Simulation summary

At the an optimally tuned hybrid with spin-orbit coupling level, ordered Mg0.5Cd0.5Te0.75Se0.25 in C2 shows a calculated band gap of 2.78 eV. At the HSE06 level, Ag16CuIn15Te24Se8 in P1 shows a calculated band gap of 0.00 eV. According to r2SCAN, CoNiSi4 in R-3m has a calculated band gap of 0.00 eV. At the GW (G0W0@HSE06) level, TlAg23S8F8 in P1 (start: HSE06) shows a calculated band gap of 1.70 eV. According to r²SCAN+U, NiNb2O6 in P-1 has a calculated band gap of 3.16 eV. In experiments on NiNb2O6 (columbite-type orthorhombic, Pbcn), the band gap is 2.2 eV. According to DD-RSH-CAM with spin-orbit coupling, AgCd2GaS4 in I-42m has a calculated band gap of 2.68 eV. As measured, AgCd2GaS4 (Pmn21) has a band gap of 2.28 eV (single crystal, 297 K, optical absorption edge). According to HSE06, Ba5As2O2 in Ima2 has a calculated band gap of 1.73 eV. At the r²SCAN+rVV10 level, Li2BaAu in R3m shows a calculated band gap of 0.00 eV.